Computed values

[PBEsol] CuCo3MoTa [No. 160]: atomic volume = 12.1 A^3/atom
[AM05] TiNb4Mo [F-43m]: atomic volume = 17.9 A^3/atom
[PBEsol] Ta2NbN3 [P-6]: atomic volume = 11.2 A^3/atom
[HSE06] B19 PdTi [No. 51], -1.2% uniaxial strain along [100]: atomic volume = 15.3 A^3/atom [observed: unstrained PdTi (Pm-3m): volume = 16.08 Å³/atom (diffraction)]
[rVV10] CuPtIr2 [No. 123]: atomic volume = 14.6 A^3/atom
[r²SCAN] GaInS3 [No. 169], at 4.5 GPa: atomic volume = 21.5 A^3/atom
[TM] CuNiZrSi2 [No. 119]: atomic volume = 13.7 A^3/atom
[r²SCAN] ordered GaSb0.25As0.75 [No. 36]: atomic volume = 24.2 A^3/atom
[r²SCAN] MoBaSe3 [No. 194], at 3 GPa: atomic volume = 24.8 A^3/atom
[PET-OMAD-S (machine-learned potential)] MoW4Nb3 [No. 139], at 5 GPa: atomic volume = 15.9 A^3/atom
[HSE06] Nb4Ta5 [No. 69], -0.75% uniaxial strain along [010]: atomic volume = 17.9 A^3/atom
[r²SCAN] Au2Pd [No. 63]: atomic volume = 16.6 A^3/atom
[HSE06] PbSrCu2Lu2S6 [No. 38], +1.5% uniaxial strain along [100]: atomic volume = 21.4 A^3/atom
[SevenNet-0+D3(BJ) (machine-learned potential)] ZrS2I2 [No. 2], +0.5% biaxial strain in the (001) plane: atomic volume = 29.0 A^3/atom
[SevenNet-0 (machine-learned potential)] IrFe4Ti5 [No. 123]: atomic volume = 13.4 A^3/atom
[N12] CdCoF5 [Immm], spins ferromagnetic (remark: doubtful): atomic volume = 13.9 A^3/atom